Simulation summary

ordered In$_{0.5}$Al$_{0.5}$P (space group P$\bar{4}$m2, No. 115), P = 2 GPa; r2SCAN; lattice constant a 3.982 Å; lattice constant c 5.642 Å; density 3.782 g/cm³; mean distance to the nearest neighbour 2.405 Å; mean distance from the P site to its 4 nearest neighbours 2.442 Å
Co2 Cu1 Zr3 (space group P4/mmm, No. 123); r2SCAN; lattice constant a 3.200 Å; lattice constant c 9.540 Å; density 7.737 g/cm³; mean distance to the nearest neighbour 2.753 Å
NiAuSn6 (space group R-3); r2SCAN; lattice constant a 6.406 Å; lattice constant c 16.20 Å; density 8.375 g/cm³; mean distance to the nearest neighbour 2.569 Å
Au2 Ni1 Pd3 (space group P4/mmm, No. 123), FM ordering; PBEsol; lattice constant a 2.797 Å; lattice constant c 11.25 Å; density 14.56 g/cm³; mean distance to the nearest neighbour 2.673 Å
Ca1 O6 Ru1 Sr2 (space group I4/m, No. 87), -1.6% (001) biaxial strain; r2SCAN; lattice constant a 5.589 Å; lattice constant c 8.494 Å; density 5.162 g/cm³; mean distance to the nearest neighbour 2.070 Å; shortest distance from Ru to its first shell of neighbours 1.882 Å; longest distance from Ru to its first shell of neighbours 1.968 Å
C$_7$H$_6$ClN$_3$O$_4$S$_2$ (space group P1, No. 1), +1.5% (001) biaxial strain; HSE06+D3; lattice constant a 4.941 Å; lattice constant b 6.453 Å; lattice constant c 8.845 Å; density 1.848 g/cm³; mean distance to the nearest neighbour 1.246 Å; shortest distance from O to its first shell of neighbours 1.421 Å; vs measured: C7H6ClN3O4S2 (P1): a = 4.875, b = 6.401, c = 8.98 Å (single crystal, 293 K, single-crystal X-ray diffraction, on the paper's own axes)
Al1 In1 Mg1 Te4 (space group I$\bar{4}$, No. 82); r2SCAN; lattice constant a 6.235 Å; lattice constant c 12.35 Å; density 4.682 g/cm³; mean distance to the nearest neighbour 2.688 Å
ordered Rb$_{0.5}$K$_{2.5}$P (space group P3m1, No. 156); PBEsol; lattice constant a 5.640 Å; lattice constant c 10.08 Å; density 2.051 g/cm³; mean distance to the nearest neighbour 3.292 Å